Calculated properties

Q: What does GW (G0W0 from PBE) give for ordered Ge0.5Si0.5O2 (Cmmm)?
A: The theoretical band gap is 5.54 eV.

Q: What does PBE give for ordered Cs0.6K0.4Cl (P4/mmm)?
A: The volume per atom is 33.6 A^3/atom.

Task: estimate the PBE result for AuCuO4 (Amm2).
Answer: volume per atom 11.5 A^3/atom

Task: estimate the mBJ result for CdHg2Zn2S5 (Imm2) (ε_biax = +1.5% in the (010) plane).
Answer: hole effective mass m_h* harmonically averaged over directions 0.491 mₑ

Q: What does PBEsol give for Mg14CuCoO16 (P4/mmm)?
A: The D_calc is 4.012 g/cm3, the average nearest-neighbour interatomic distance is 2.083 angstrom, the unit-cell parameter a is 8.437 angstrom, the c lattice constant is 4.179 angstrom and the mean Co-site bond distance (CN = 6) is 2.096 angstrom.

As measured, unstrained NaNO2 (Imm2) has an optical gap of 3.14 eV (293.15 K, optical absorption edge).
Q: What does PBEsol give for ferroelectric NaNO2 ([001] axis strained uniaxially by -0.8%)?
A: The theoretical band gap is 2.39 eV.

Task: estimate the PBE result for GeSnO3 (Pm-3m).
Answer: incompressibility 152 GPa

Q: What does PBE+D3(BJ) give for AlB2N3 (P-6m2) (at 2 GPa)?
A: The volume per atom is 9.8 A^3/atom.

Task: estimate the PBEsol result for Al2GaBNP3 (Amm2).
Answer: heat of formation -0.47 eV/atom

Task: estimate the optB88-vdW result for ordered Ge0.625Si0.375 (P3m1).
Answer: theoretical band gap 0.18 eV

In experiments on unstrained ZnSe (wurtzite, P63mc), the band gap is 2.8 eV (300 K, direct).
Q: What does HSE06@PBE give for wurtzite ZnSe (P63mc) (+1% biaxial strain in the (0001) plane)?
A: The theoretical band gap is 2.40 eV.

Q: What does r²SCAN give for SiGe5N8 (Pm) (+1.6% biaxial strain in the (001) plane, other dimensions held) (remark: doubtful)?
A: The hole effective mass m_h* harmonically averaged over directions is 1.671 mₑ.